Crystal; Space group; System; Functional; Remark; Result; observed
rhombohedral BaSbO3; No. 146; on the lattice of BaBiO3; DFT-PBEsol; -; calculated minimum direct energy gap 2.458 eV; unstrained BaSbO3 (breathing-distorted cubic perovskite, Fm-3m): smallest direct gap = 2.54 eV (powder, 300 K, diffuse reflectance spectroscopy)
RhCuAl2; Fm-3m; -; SCAN; -; average volume per atom 13 Å^3/atom; -
aluminum nitride AlN; -; +2% uniaxial strain along [0001]; DFT-r2SCAN; -; average Poisson strain -0.350 %; -
monoclinic TeBr3; No. 8; at 2 GPa; rVV10; -; lowest Γ-point phonon frequency excluding acoustic modes (imaginary reported as negative) 39.69 cm-1; -
tetragonal barium platinum oxide Ba3PtO4; No. 139; +1% biaxial strain in the (001) plane; PET-OMat-S+D3(BJ) (machine-learned potential); -; lowest Γ-point phonon frequency excluding acoustic modes (imaginary reported as negative) 47.72 cm-1; -
cubic MgPo; No. 216; -; r²SCAN+rVV10+SOC; -; electron band mass 0.09 m0; -
orthorhombic V-Ru-Pt-Pd compound VRuPtPd; No. 47; on the lattice of TaRuPtPd; DFT-r2SCAN; -; "mean nearest-neighbor separation 2.724 Å; average distance from the V site to its 12 nearest neighbors 2.770 Å"; -
orthorhombic LiNCO; No. 63; -; r²SCAN+D3(BJ); -; ΔEf -0.3 eV/atom; -
orthorhombic ordered Zn0.5Cd0.5Se; No. 65; -; AM05; -; "highest phonon frequency at q = 0 for the cell used in the calculation 218.8 cm-1; E_mix (ref. CdSe and ZnSe, both P42/mnm) 9.161 meV atom⁻¹"; -
monoclinic Ba2BiTaO6; -; -; DFT (LDA); -; calculated bandgap 2.4 eV; Ba2BiTaO6 (R-3): band gap = 3.2 eV (film, 40 nm, optical absorption)
trigonal TaTi3Sb2P2; No. 156; -; DFT-HSE06; -; near-Fermi-level density of states (DOS, window half-width ≈ 0.2 eV) 0.305 states/eV per atom; -
orthorhombic CuAlSTe; No. 24; -; DFT-r2SCAN; doubtful; static relative permittivity 9; -